CsRb2LaI6 (space group R3) by mBEEF => formation energy per atom -1.85 eV/atom
Na$_{2}$Ga$_{2}$OSe$_{3}$ (space group C2), [010] axis strained uniaxially by +1% by r2SCAN => total energy per atom referenced to zero strain 0.302 meV atom⁻¹, uniaxial stress (tension positive) 0.435 GPa
Te$_{2}$P$_{2}$S (space group R-3m) by BEEF-vdW (remark: doubtful) => electron effective mass 0.11 mₑ
Ta$_{3}$WMo$_{2}$ (space group P4/mmm) by PBEsol => basal-plane ρλ 6.622 10⁻¹⁶ Ω m², c-axis resistivity scaling figure of merit (ρ$_{0λ}$) 7.871 10⁻¹⁶ Ω m², Poisson's ratio (Voigt–Reuss–Hill average) 0.351, longitudinal sound speed in the polycrystalline material 4.840 km/s, transverse elastic wave velocity in the polycrystal 2.321 km/s, θ$_{D}$^el 306.0 K
AlB$_{2}$N$_{3}$ (space group Cmc2$_{1}$), +1% biaxial strain parallel to (001) by PBEsol => wavenumber of the lowest-lying optical phonon at the Brillouin zone centre (negative if imaginary) 208.0 cm^-1, κ$_{l}$,avg (300 K) 104.9 W/(m·K), average lattice thermal conductivity of the isotopically pure crystal at 300 K 109.2 W/(m·K)
copper germanide (space group I4/mmm) by PET-OMat-S (machine-learned potential) => ΔE relative to Pm-3m -4.60 meV atom⁻¹
La6MoO12 (space group R-3) by HSE06 => theoretical energy gap 3.92 eV
InGa$_{3}$P$_{4}$ (space group P-43m), with the lattice vectors of InGa$_{3}$As$_{4}$ by LDA (VWN) => theoretical energy gap 0.31 eV
Ca$_{2}$Cu$_{4}$Se$_{3}$S (space group Cm) by PET-MAD-S 1.6 (machine-learned potential) => bulk modulus K 69 GPa
Ti2W3 (space group R-3m), +3% biaxial strain in the (0001) plane by HSE06 => theoretical energy gap 0.00 eV
Na2RbPS4 (space group I-42m) by PET-OMat-S (machine-learned potential) => volume per atom 26.7 Å^3/atom
high-temperature hexagonal barium aluminate by HSE06 => theoretical smallest valence-to-conduction band gap at the same k-point 5.765 eV; vs expt.: BaAl2O4 (P63): optical gap 6.5 eV (roughly, at 10 K, by ultraviolet excitation spectroscopy, on a powder)
AgNi$_{2}$Sn (space group P4/mmm) by PBEsol => bulk modulus K 157 GPa
Ru$_{4}$C$_{2}$SSe (space group P-6m2) by HSE03+SOC => DOS near E$_{F}$ (about ±0.2 eV) 0.464 states/eV per atom
Pb$_{2}$Mg$_{2}$S$_{3}$Se (space group R-3m) by HSE06 => formation energy per atom -1.00 eV/atom
Cs$_{3}$K$_{2}$AgSb$_{2}$ (space group R-3m) by PET-OMAD-S (machine-learned potential) => volume per atom 39.9 Å^3/atom
MgGa2SnAs4 (space group I-42m) by PBEsol (remark: without LO-TO splitting) => maximum zone-center phonon frequency (no LO-TO splitting) 319 cm^-1
orthorhombic MgSiN2 (space group Pna21) by r2SCAN (remark: without LO-TO splitting) => maximum zone-center phonon frequency (no LO-TO splitting) 968 cm^-1; vs expt.: highest zone-centre phonon 1026 cm⁻¹ (wurtzite-derived orthorhombic, powder, Raman)
Sc$_{2}$InC (space group R3m) by PBEsol => formation energy per atom -0.58 eV/atom
CaSn$_{2}$ (space group P-3m1) by r2SCAN => bulk modulus K 41 GPa
BaZnAlSi$_{2}$ (space group I-4m2) by HSE03 => DOS near E$_{F}$ (about ±0.2 eV) 0.352 states/eV per atom
silver ferrite (space group I-42d) by HSE06 => volume per atom 14.0 Å^3/atom; vs expt.: AgFeO2 (R-3m): volume 12.39 Å³/atom (diffraction)
GaAl$_{3}$N$_{4}$ (space group P-4m2), -2.4% biaxial strain parallel to (001) by OFR2 => theoretical energy gap 3.18 eV; vs expt.: Al0.75Ga0.25N (alloy, wurtzite, P63mc): band gap 5.25 eV (film, 300 K, deep-UV photoluminescence)
VCu$_{3}$ (space group Fm-3m) by optPBE-vdW => DOS near E$_{F}$ (about ±0.2 eV) 0.597 states/eV per atom, average Fermi velocity 2.630 10⁵ m/s
ScZrAg4Ga2 (space group P-6m2) by r2SCAN+SOC => formation energy per atom -0.21 eV/atom
Zr$_{2}$Ti$_{3}$VC$_{6}$ (space group P4/mmm) by r2SCAN+SOC => volume per atom 11.0 Å^3/atom
GeSn2Si (space group Cm) by HISS => ΔH$_{mix}$ relative to GeSi$_{3}$ (Cmme) and GeSn$_{3}$ (Cmme) 74.12 meV atom⁻¹
Rb$_{2}$NaTlI$_{4}$ (space group P2/m) by r2SCAN => formation energy per atom -1.52 eV/atom
Ba2SH2 (space group P-3m1), at 8 GPa by HSE06+BSE => refractive index at 589 nm including excitonic effects 2.390
TiW$_{2}$C$_{2}$ (space group Immm) by HSE06 => formation energy per atom -0.36 eV/atom
CuHfN$_{2}$ (space group P3m1) by PBEsol => volume per atom 11.5 Å^3/atom
strontium orthoplumbate (space group P2$_{1}$/m) by r2SCAN+rVV10 (remark: doubtful) => direction-averaged hole mass m$_{h}$ (harmonic mean) 1.688 mₑ